DFT results

| Crystal | Space group | Method | Volume [Å^3/atom] | experiment |
|---|---|---|---|---|
| Y2Pt2BiSb | R3m, rhombohedral | PBE | 24.8 | - |
| FeCu4Al5 | C2/m | PBEsol | 13.4 | - |
| GdYGe2 | Amm2, orthorhombic | r2SCAN | 23.1 | - |
| Ba3SrSc2Nb2O12 | P4mm, tetragonal | MACE-MPA-0 (machine-learned potential) | 14.4 | - |
| TaRuNiAl | P4mm, tetragonal | PBE | 14.2 | - |
| silicon-I | - | SevenNet-l3i5 (machine-learned potential) | 20.4 | volume = 20.02 Å³/atom (diffraction) |
| SnGeCSi5 | Cm, monoclinic | PBEsol | 18.9 | - |
| In4PAs2Sb | Pmm2, orthorhombic | GFN1-xTB (tight binding) | 29.0 | - |
| CrPd3Co2O6 | C2/m | PBEsol | 10.3 | - |
| MoSnSi | P3212, trigonal | r2SCAN | 16.4 | - |
| Mg4Ti2SiGeO12 | R3, rhombohedral | PBE | 10.0 | - |
| HfScSiGe | Pmn21, orthorhombic | SevenNet-l3i5 (machine-learned potential) | 18.3 | - |